DFT results

## VAl3N (space group Pm-3m), on the lattice of VFe3N
revPBE results
magnetization M: 0.2 μB per atom

## Ru2CuAl6 (space group C2/m, monoclinic), [010], [100] shear strain component = +1.5%
WC+SOC results
computed Eg: 0.0 eV

## SiSeI2 (space group C2/m, monoclinic), in the SiSeBr2 lattice
rev-vdW-DF2 results
average nearest-neighbor distance: 2.500 Å
mean first-shell distance at the I site: 2.711 Å

## WO3 (space group P4/nmm, tetragonal)
DFT (r2SCAN) results
average volume per atom: 14 A^3/atom
measured: volume = 13.83 Å³/atom (diffraction)

## ordered Cd0.75Hg0.25S (space group Pm, monoclinic)
Stillinger-Weber (force field) results
average volume per atom: 25 A^3/atom

## ordered Ge0.125Si0.875 (space group P-43m, cubic), -2.25% equibiaxial strain in (001)
GFN1-xTB (tight binding) results
wavenumber of the lowest-lying optical phonon at the Brillouin zone centre (negative if imaginary): 92.35 1/cm

## SnO2 (space group P4_2/nmc, tetragonal)
MACE-MPA-0 (machine-learned potential) results
remark: doubtful: the cell is unstable against strain in DFT
stiffness matrix element C11: 255.9 GPa
stiffness matrix element C12: 232.4 GPa
stiffness matrix element C13: 57.48 GPa
stiffness matrix element C33: 161.3 GPa
stiffness matrix element C44: -18.47 GPa

## ordered As2S1.5Se1.5, two-dimensional (2D) nanosheet
hybrid DFT (HSE06) results
IP: 5.8 eV